{"compound": "Ga8Te3Se3S2", "space_group": "Pm", "system": "+2.25% shear strain between [100] and [010]", "method": "PBE+D3(BJ)", "mean NN distance [Å]": 2.467, "shortest Se–neighbor distance in the first coordination shell [Å]": 2.470, "maximum first-shell Se–neighbour separation r_max [Å]": 2.528}
{"compound": "GePbSn2", "space_group": "Pmm2, orthorhombic", "system": "+2.4% [010]/[001] shear strain", "method": "DFT-PBEsol", "mean NN distance [Å]": 2.736, "shortest Sn–neighbor distance in the first coordination shell [Å]": 2.696, "maximum first-shell Sn–neighbour separation r_max [Å]": 2.875}
{"compound": "Ag7AuInSn", "space_group": "Pm, monoclinic", "method": "MACE-MPA-0 (machine-learned potential)", "E_form [eV/atom]": 0.03}
{"compound": "ZrSnS4", "system": "sheet, +2% uniaxial strain in its plane, at right angles to a shortest lattice vector, other dimensions held", "method": "DFT-PBE", "total energy per atom referenced to zero strain [meV/atom]": 2.576, "uniaxial stress as force per unit width (positive for tension) [N/m]": 1.071}
{"compound": "ZrSSe", "system": "sheet", "method": "DFT-PBE", "electron affinity χ [eV]": 5.11}
{"compound": "perovskite-type BGdRh3", "system": "uniaxially strained by -2.4% along [001]", "method": "DFT (LDA)", "net spin moment [μB per atom]": 1.40, "observed": "unstrained BGdRh3 (cubic perovskite, Pm-3m): saturation moment per atom = 1.374 μB (ceramic, 2 K, isothermal magnetisation)"}
{"compound": "orthorhombic tridymite (silica)", "space_group": "C222_1, orthorhombic", "system": "(001) plane strained biaxially by +1%", "method": "PET-OMAD-S (machine-learned potential)", "atomic volume [Å³/atom]": 15.7, "observed": "unstrained SiO2 (C2221): volume = 15.08 Å³/atom (diffraction)"}
{"compound": "zinc-blende Sn0.5Ge0.5", "method": "DFT-PBEsol", "bulk modulus B [GPa]": 45}